DFT results

[r2SCAN+rVV10] PdRuF6 (palladium ruthenium fluoride) [R-3, no. 148], Fe on the Ru site, substituted fraction x = 1/4: electronic density of states near the Fermi level (within about 0.4 eV) = 0.199 states/eV per atom, DOS spin polarization near EF = -96.00 %, net spin magnetization integrated over the cell = 4 μ_B, largest local spin magnetic moment μ_spin = 4.090 μ_B
[TASK] Ba2SrCl6 (barium strontium chloride) [P-62m, no. 189], S on the Cl site (12-fold site), 5.56% S doping: net spin magnetization integrated over the cell = 1 μ_B, largest local spin magnetic moment μ_spin = 0.468 μ_B
[GGA-PBEsol] TiTaMo4 [Cmmm]: electronic density of states near the Fermi level (within about 0.4 eV) = 0.634 states/eV per atom
[MACE-MPA-0 (machine-learned potential)] CuAu3In5Sn3 [Cm]: V/N = 25 A^3/atom
[HSEsol] Y4AsTe3 [Cmmm, no. 65], Ga on the As site, substituted fraction x = 1/4: electronic density of states near the Fermi level (within about 0.4 eV) = 0.341 states/eV per atom
[r2SCAN+SOC] Au8Ag3Al2 intermetallic [Cmmm, no. 65]: electronic density of states near the Fermi level (within about 0.4 eV) = 0.291 states/eV per atom
[GGA-PBEsol] LaCu2P2 (lanthanum copper phosphide), slab model of the (10-11) surface, ≈12-Å-thick layer with the outermost La substituted by Gd, indices in the ordered crystal's lattice basis: electronic density of states near the Fermi level (within about 0.2 eV) = 0.563 states/eV per atom, DOS spin polarization near EF = -3.35 %, largest local spin magnetic moment μ_spin = 6.944 μ_B
[HSE] CaNi2SiAs [I4mm, no. 107]: electronic density of states near the Fermi level (within about 0.4 eV) = 0.394 states/eV per atom
[vdW-DF3-opt1] MgRhNiIn [F-43m], (110) surface, 4.4 Å film: electronic density of states near the Fermi level (within about 0.2 eV) = 0.599 states/eV per atom
[r²SCAN] CdZn3STe3 [Pmm2]: unit-cell parameter a = 4.297 angstrom, unit cell dimension b = 8.501 angstrom, lattice constant c = 6.059 angstrom, theoretical density = 5.428 g/cm^3, ⟨dNN⟩ = 2.519 angstrom, average distance from Zn to its 4 nearest neighbors = 2.598 angstrom
[HSE] K2S2O5 [P21/m, no. 11]: unit-cell parameter a = 6.996 angstrom, unit cell dimension b = 6.196 angstrom, lattice constant c = 7.715 angstrom [experimental value: a = 6.921, b = 6.16, c = 7.537 Å (single crystal, 298 K, single-crystal X-ray diffraction, on the paper's own axes)]
[SevenNet-0 (machine-learned potential)] Ti6Fe4AlIn intermetallic [I4/mmm, no. 139]: transverse wave speed cT in a polycrystalline solid = 1.950 km s⁻¹, Debye characteristic temperature from elastic data = 267.5 K
[r²SCAN] Ba3Pd2Ag7 intermetallic [C2/m, no. 12], neutral Pd vacancy, 36-atom cell, μi = μi(pure element): defect formation enthalpy ΔHf = 0.8 eV
[r²SCAN] CuInS2 (copper indium sulfide) [Pna21, no. 33], (010) slab, t_film = 3.9 Å: E_vac − E_CBM = 3.9 eV [experimental value: CuInS2 (chalcopyrite, I-42d): electron affinity 4.04 eV]
[HSE] TiNb4Ge3 (titanium niobium germanide) [I4/mcm, no. 140], (101) slab, t_film = 4.5 Å (remark: doubtful: it includes the strain energy of another functional's geometry): specific surface energy = 2.0 J/m²
[r2SCAN+rVV10] Si2Te3 [P-31m]: ΔEf = 0.0 eV per atom [experimental value: Si2Te3 (P-31c): formation enthalpy -18.3 kcal/mol (mass spectrometry of vapour)]